crystal, symmetry, observed, functional, remark, calculated bandgap energy [eV]
MnZnGe, P4/nmm, -, r2SCAN, -, 0.00
LuSc3O6, "R3, #146", -, r2SCAN, -, 4.82
YAu3O6, "P-1, #2", -, r2SCAN, -, 0.92
Co3Te4, "Fd-3m, #227", -, r2SCAN, -, 0.00
AuGaSiO5, C2/m, -, r²SCAN+rVV10, -, 2.53
Sc3Co2Al, "Fd-3m, #227", -, r2SCAN, -, 0.00
Fe7O8, "P-1, #2", -, r²SCAN+U, -, 0.96
CrHfO5, "I2_12_12_1, #24", -, r²SCAN+rVV10, -, 1.76
MoOCl2, C2/m, -, HSE06, -, 0.00
CuInSnGeAs4, "I-4, #82", -, HSE06 with spin-orbit coupling, -, 0.00
Be3N2, "Cmc2_1, #36", "Be3N2 (Ia-3): band gap = 3.8 eV (film, ellipsometry)", r²SCANh, -, 3.56
HoCoFeCl7, "P-1, #2", -, r²SCAN+U+rVV10, 4f levels left out, 2.58
CdBr2Cl3, "P1, #1", -, HSE06, -, 2.34
BaHfSnTe5, "I4/mmm, #139", -, r2SCAN, -, 0.00
IrSiP, Pmn21, -, HSE06, -, 0.48
AsF5, "R32, #155", -, HSE06, -, 7.49
Pd5Te3, R3, -, r²SCAN+rVV10, -, 0.00
Cu2ZnNiO5, P-1, -, r²SCAN+U, -, 0.00
Hg2CdSeS2, Cmc21, -, HSE06, -, 0.83
YGa3N4, "Cmc2_1, #36", -, r2SCAN, -, 2.54
BiGaO3, "R3c, #161", -, DD-r²SCANH with spin-orbit coupling, -, 4.39
Sr2ReO4, "I4/m, #87", -, HSE06, -, 1.99
Pb5Ta4O15, "P-3m1, #164", -, r²SCANh, -, 3.96
xenotime-type ScAsO4, -, -, HSE06, -, 6.00
InOsO4, P21/c, -, HSE06, -, 1.71
Mn2Ga6P, "P222_1, #17", -, r2SCAN, -, 0.00
VSi19CN29H10, P1, -, HSE06, -, 1.73
YNbF6, "Fm-3m, #225", -, r2SCAN, -, 0.67
BiVO4, "P2_1/c, #14", -, G0W0 with spin-orbit coupling, -, 3.13
Au2IrWSe6, "P2_1/m, #11", -, r²SCAN+rVV10, -, 0.00
Al2Mo3N6, P6322, -, r2SCAN, -, 0.61
HfFeRh2, "I4/mmm, #139", -, r2SCAN, -, 0.00